Task: estimate the DFT (r2SCAN) result for Pt2O3 [Cmce].
Answer: calculated direct band gap 0.62 eV

Task: estimate the DFT (r2SCAN) result for YAl3N4 [Pmn21].
Answer: calculated band gap 1.66 eV

Task: estimate the DFT (r2SCAN) result for Bi2Au3Cs3 [C2/m].
Answer: heat of formation -0.48 eV/atom

Task: estimate the DFT (r2SCAN) result for Ruddlesden-Popper ZrBa2O4.
Answer: average volume per atom 16.9 Å³/atom
As measured, it has a volume of 17.16 Å³/atom (diffraction).

Task: estimate the DFT (r2SCAN) result for V7Mn8Si [R-3m].
Answer: shear modulus 85 GPa and Young's modulus 199 GPa

Q: What does DFT (r2SCAN) give for Ni10Co12VB6 [Fm-3m] (remark: the magnetic order is undecided)?
A: The maximum local magnetic moment is 1.49 Bohr magnetons, the μ0M is 0.74 T and the unsigned degree of spin polarisation at EF is 63 %.

Q: What does classical Monte Carlo in a field (on HSE06's couplings and r2SCAN+U's moments) give for VAlO3 [R3c]?
A: The peak magnitude of ΔSM per unit volume for μ₀ΔH = 5 T is 66 mJ/(cm³ K) and the maximum magnetic entropy change for a field change of 5 T is 14.6 J/(kg K).

Task: estimate the DFT (r2SCAN) result for IrHfPtO6 [Pm].
Answer: average volume per atom 11.3 Å³/atom

Task: estimate the DFT (r2SCAN) result for AlAgSr [P6_3/mmc].
Answer: D_calc 4.55 g cm⁻³, energy above the lowest-energy combination of other phases 72 meV atom⁻¹, cohesive energy per atom 2.98 eV/atom and DOS at the Fermi level 0.55 per eV per atom

Task: estimate the DFT (r2SCAN) result for a (110)-oriented surface of ScCsFr2F6 [Fm-3m].
Answer: surface energy 0.27 J/m²

Q: What does PBEsol+DMFT at 600 K with a fixed double counting, paramagnetic give for Ru3MnSi4 [P2_1]?
A: The Eg (DMFT, paramagnetic) is 0.0 eV, the mass enhancement m*/m from DFT+DMFT is 2.01, the Sommerfeld constant per formula unit calculated within DMFT is 25.9 mJ/(mol K²), the DMFT instantaneous local magnetic moment is 2.26 Bohr magnetons and the long-time μ_loc (DMFT) is 1.30 Bohr magnetons.

Q: What does DFT (r2SCAN) give for TiHfN [Cmmm]?
A: The heat of formation is -1.39 eV/atom.

Task: estimate the DFT (r2SCAN) result for MnInGaAlO6 [P3m1].
Answer: heat of formation -2.25 eV/atom

Q: What does a learned potential, on a structure that the potential relaxed and DFT didn't give for InPtMg [P6_3/mmc]?
A: The volume of the MLFF-optimized structure without DFT optimization is 18.00 Å³/atom, the formation energy from a machine-learning potential on its own relaxed structure without DFT relaxation is -0.559 eV/atom and the ΔE_MLIP vs. competing phases (MLIP-relaxed, not DFT-relaxed) is 61 meV atom⁻¹.

Q: What does DFT (r2SCAN) give for HfMg4N4 [R-3m]?
A: The D_calc is 5.40 g cm⁻³, the energy above the lowest-energy combination of other phases is 115 meV atom⁻¹ and the cohesive energy per atom is 4.74 eV/atom.

Q: What does r2SCAN+rVV10 give for WCu4Se5 [Cm]?
A: The magnetic moment per atom is 0.00 μB per atom.